crystal, symmetry, system, observed, functional, remark, result
TiMoCo₄, F4̄3m, "+1.5% strain along the [111] axis, no transverse cell relaxation", -, DFT-LDA, -, mean density of states in a window of roughly ±0.2 eV centred on EF 1.774 states/eV per atom
NbS2, P-3m1, -, -, PBE+D3(BJ), -, mean density of states in a window of roughly ±0.2 eV centred on EF 0.540 states/eV per atom; mean Fermi speed 4.851 10⁵ m/s
BaCuP, P6₃/mmc, +0.5% strain applied along the [0001] axis, -, DFT (PBE), -, mean density of states in a window of roughly ±0.2 eV centred on EF 0.213 states/eV per atom
Ca, Im3̄m, -, -, r2SCAN meta-GGA, -, mean density of states in a window of roughly ±0.2 eV centred on EF 1.460 states/eV per atom; mean Fermi speed 4.129 10⁵ m/s; relative energy vs. the I4/mmm polymorph -0.03 meV per atom
NaYBi₆, P4/mmm, "+2.25% strain along the [001] axis, no transverse cell relaxation", -, DFT-LDA, -, mean density of states in a window of roughly ±0.2 eV centred on EF 0.482 states/eV per atom; strain energy 2.825 meV per atom; applied uniaxial stress (σ > 0 for tension) 1.439 GPa
hcp Zn, P6₃/mmc, -, -, DFT-LDA, -, mean density of states in a window of roughly ±0.2 eV centred on EF 0.177 states/eV per atom; mean Fermi speed 14.66 10⁵ m/s
SrTaTe₃, P6₃/mmc, -, -, DFT (PBE), -, mean density of states in a window of roughly ±0.2 eV centred on EF 0.431 states/eV per atom
perovskite-type Mn4C, Pm-3m, -2% biaxial strain in the (111) plane, -, DFT (PBE), doubtful, mean density of states in a window of roughly ±0.2 eV centred on EF 0.781 states/eV per atom; degree of spin polarisation around EF 44.47 %; maximum local spin moment 3.197 Bohr magnetons; strain energy 11.22 meV per atom; mean in-plane stress (negative in compression) -8.754 GPa
Mn, Im-3m, at 3 GPa, Mn (I-43m) at ambient pressure: ordered moment = 0.2 μB (for Mn), DFT (PBEsol), -, mean density of states in a window of roughly ±0.2 eV centred on EF 1.976 states/eV per atom; mean Fermi speed 2.931 10⁵ m/s; degree of spin polarisation around EF 36.67 %; maximum local spin moment 0.655 Bohr magnetons
FeRu, P4/mmm, +0.5% strain applied along the [100] axis, -, PBE+D2, doubtful, mean density of states in a window of roughly ±0.2 eV centred on EF 1.334 states/eV per atom; mean Fermi speed 4.477 10⁵ m/s; strain energy 0.431 meV per atom; applied uniaxial stress (σ > 0 for tension) 2.494 GPa
C1b MnPtSn, -, -, "ordered moment = 3.52 μB (cubic half-Heusler, for Mn, 2 K, powder neutron diffraction)", PW91, -, mean density of states in a window of roughly ±0.2 eV centred on EF 0.615 states/eV per atom; mean Fermi speed 5.119 10⁵ m/s; degree of spin polarisation around EF -20.57 %; maximum local spin moment 3.621 Bohr magnetons
NiO, F4̄3m, lattice parameters set to ZnO values, "unstrained NiO (Fm-3m): ordered moment = 2 μB (for Ni, bulk)", DFT (PBE), -, mean density of states in a window of roughly ±0.2 eV centred on EF 0.829 states/eV per atom; mean Fermi speed 2.161 10⁵ m/s; degree of spin polarisation around EF -79.38 %; maximum local spin moment 1.543 Bohr magnetons
NbMoCSi, P3m1, -, -, rSCAN, -, mean density of states in a window of roughly ±0.2 eV centred on EF 0.687 states/eV per atom; mean Fermi speed 2.701 10⁵ m/s
SmCo₂Al₃, P6/mmm, +1.5% biaxial strain parallel to (0001), -, WC, doubtful, mean density of states in a window of roughly ±0.2 eV centred on EF 2.281 states/eV per atom
AgCu₂Sn, P6̄m2, +0.8% biaxial strain parallel to (0001), -, r2SCAN meta-GGA, -, mean density of states in a window of roughly ±0.2 eV centred on EF 0.398 states/eV per atom; mean Fermi speed 9.713 10⁵ m/s; strain energy 1.037 meV per atom; mean in-plane stress (negative in compression) 1.099 GPa
rock-salt ZrN, Fm-3m, -, -, DFT-LDA, -, mean density of states in a window of roughly ±0.2 eV centred on EF 0.316 states/eV per atom; mean Fermi speed 10.69 10⁵ m/s
NbSeTe, P6̄m2, -, -, PBE+D3(BJ), -, mean density of states in a window of roughly ±0.2 eV centred on EF 1.081 states/eV per atom
FeCrSi2, P21, +3% uniaxial strain along [100], -, DFT (PBE), -, mean density of states in a window of roughly ±0.2 eV centred on EF 0.803 states/eV per atom; degree of spin polarisation around EF -18.66 %; maximum local spin moment 0.656 Bohr magnetons
TiAl3-type TaGa₃, -, -, -, MS2, -, mean density of states in a window of roughly ±0.2 eV centred on EF 0.187 states/eV per atom
NaZn₂Ge₂, I4/mmm, P = 0.5 GPa, -, DFT (PBE), -, mean density of states in a window of roughly ±0.2 eV centred on EF 0.204 states/eV per atom
AgS, C2/c, -0.8% biaxial strain parallel to (001), -, DFT (PBEsol), -, mean density of states in a window of roughly ±0.2 eV centred on EF 0.360 states/eV per atom; mean Fermi speed 5.975 10⁵ m/s; strain energy 0.505 meV per atom; mean in-plane stress (negative in compression) -0.494 GPa
In₂Al₂PAs₃, R3m, -, -, r2SCAN meta-GGA, -, mean density of states in a window of roughly ±0.2 eV centred on EF 0.423 states/eV per atom
HfTa₃C₂N₂, P3m1, -2.4% strain applied along the [0001] axis, -, DFT (PBEsol), -, mean density of states in a window of roughly ±0.2 eV centred on EF 0.405 states/eV per atom
Ta, Fm-3m, -, -, DFT (PBEsol), -, mean density of states in a window of roughly ±0.2 eV centred on EF 1.201 states/eV per atom; mean Fermi speed 5.737 10⁵ m/s
PbSi₂CGe₂, Imm2, -, -, DFT (PBE), -, mean density of states in a window of roughly ±0.2 eV centred on EF 0.362 states/eV per atom
ZrRu₂Nb₂N₅, Imm2, -, -, DFT (PBE), -, mean density of states in a window of roughly ±0.2 eV centred on EF 0.524 states/eV per atom
TaWCN, R3m, -, -, rSCAN, -, mean density of states in a window of roughly ±0.2 eV centred on EF 0.297 states/eV per atom; mean Fermi speed 7.061 10⁵ m/s
Sr₂CuWO₆, Fm3̄m, -, -, DFT (PBE), -, mean density of states in a window of roughly ±0.2 eV centred on EF 0.400 states/eV per atom
ZrRu₃C, Pm3̄m, P = 4 GPa, -, r2SCAN meta-GGA, -, mean density of states in a window of roughly ±0.2 eV centred on EF 0.281 states/eV per atom
Pb₄C₃Ge, R3m, -, -, rVV10, -, mean density of states in a window of roughly ±0.2 eV centred on EF 0.239 states/eV per atom
PbGe₂C, P6̄m2, -, -, r2SCAN meta-GGA, -, mean density of states in a window of roughly ±0.2 eV centred on EF 0.094 states/eV per atom
ZnReS₄, P2/m, lattice parameters set to CrReS₄ values, -, DFT (PBE), -, mean density of states in a window of roughly ±0.2 eV centred on EF 0.326 states/eV per atom